Calculated properties

[HSE] BaSnO2 (Pmmn), cell parameters taken from SrSnO2: calculated smallest direct gap = 1.989 eV
[HSE] ScRhPtIn (I-4m2): calculated band gap = 0.00 eV
[rev-vdW-DF2] Sb2S2Te (R-3m) (remark: doubtful): hole mass (harmonic mean over directions) = 0.437 m_e
[RS-DDH] CsAuMgTe2 (Cmme), +3% biaxial strain in the (010) plane, other dimensions held: calculated band gap = 3.29 eV
[rSCAN] Cu2IrAg (Pmmm): density of states within about 0.2 eV of the Fermi level = 0.824 states/eV per atom, mean Fermi velocity = 3.831 10⁵ m/s
[PET-OMAD-S (machine-learned potential)] MgGeO3 (C2/m): shear modulus (Hill average) = 79.29 GPa, Young's modulus (Hill average) = 196.1 GPa, Poisson's ratio (Hill average) = 0.237, longitudinal speed of sound in a polycrystal = 7.214 km/s, transverse speed of sound in a polycrystal = 4.236 km/s, elastic Debye temperature = 630.7 K [expt.: MgGeO3 (ilmenite structure, R-3): longitudinal speed of sound = 7.97 km/s (polycrystal), transverse speed of sound = 4.21 km/s (polycrystal)]
[PET-OMAD-S (machine-learned potential)] MgSn2S3 (I4/mmm) (remark: without LO-TO splitting): top optical phonon = 320 cm⁻¹
[HSE12s] NiCuSn4 (P4/mmm) (remark: without LO-TO splitting): top optical phonon = 168 cm⁻¹
[WC] SrBeSbH (P3m1), cell parameters taken from CaBeSbH: calculated band gap = 1.41 eV
[HSE] ScNbMoGa (P4mm), (110) plane strained biaxially by -0.5% (remark: without LO-TO splitting): top optical phonon = 284 cm⁻¹
[TM] FeTaF6 (Fm-3m), uniaxial strain ∥ [001]: -2%: density of states within about 0.2 eV of the Fermi level = 0.350 states/eV per atom, spin polarisation near the Fermi level = -100 %, largest spin moment on one atom = 3.451 μB
[GGA-PBEsol] InAl4AsSb4 (R3m), uniaxial strain ∥ [11-20]: +0.75%: volume = 29.0 Å³ per atom
[GGA-PBEsol] PdAuIn2 (P-3m1), (0001) plane strained biaxially by -1.5% (remark: without LO-TO splitting): top optical phonon = 190 cm⁻¹
[mBJ] LiFeO3 (R-3): largest spin moment on one atom = 2.374 μB
[r2SCAN+D3(BJ)-ATM] Sc2O3 (R-3c): energy of formation = -3.87 eV per atom [expt.: Sc2O3 (Ia-3): formation enthalpy = -1908 kJ/mol, or -3.9557 eV/atom]
[GGA-PBEsol] PtAg2Cu (Cmmm): density of states within about 0.2 eV of the Fermi level = 0.337 states/eV per atom, mean Fermi velocity = 7.915 10⁵ m/s, shear modulus (Hill average) = 49.92 GPa, Young's modulus (Hill average) = 136.1 GPa, Drude plasma energy (mean over directions) = 6.545 eV, resistivity times mean free path, ρλ (mean over directions) = 10.21 10⁻¹⁶ Ω m²
[rMS-RPBEl] PbSWO6 (P3), on the lattice of BaSWO6: calculated band gap = 2.87 eV
[GGA-PBEsol] ScNi4Cu (F-43m): density of states within about 0.2 eV of the Fermi level = 1.038 states/eV per atom, shear modulus (Hill average) = 86.35 GPa, Young's modulus (Hill average) = 223.0 GPa, elastic constant C11 = 274.8 GPa, elastic constant C12 = 129.8 GPa, elastic constant C44 = 97.01 GPa
[r²SCAN] Cu4Sn (I4/m), -1.6% biaxial strain in the (001) plane: volume = 13.3 Å³ per atom
[GGA-PBEsol] CaCu4P2 (R-3m): density of states within about 0.2 eV of the Fermi level = 0.212 states/eV per atom, shear modulus (Hill average) = 35.97 GPa, Young's modulus (Hill average) = 96.85 GPa, elastic constant C11 = 204.0 GPa, elastic constant C12 = 97.02 GPa, elastic constant C13 = 54.59 GPa
[rigid-ion Morse (force field)] LiNbO3-type MgTiO3 (R3c): bulk modulus = 195 GPa [expt.: MgTiO3 (R-3): bulk modulus = 161 GPa (single crystal, high-pressure single-crystal X-ray diffraction)]
[r2SCAN+D3(BJ)-ATM] SrSnF6 (P312), [11-20], [1-100] shear strain component = +1.8% (remark: without LO-TO splitting): top optical phonon = 592 cm⁻¹
[HSEsol] Cu2ZrTe3 (C2/m), at 8 GPa: calculated band gap = 0.00 eV
[r²SCAN] AcScTeO6 (P312), -2% uniaxial strain along [0001]: lowest optical phonon at the zone centre (negative if imaginary) = 85.19 cm⁻¹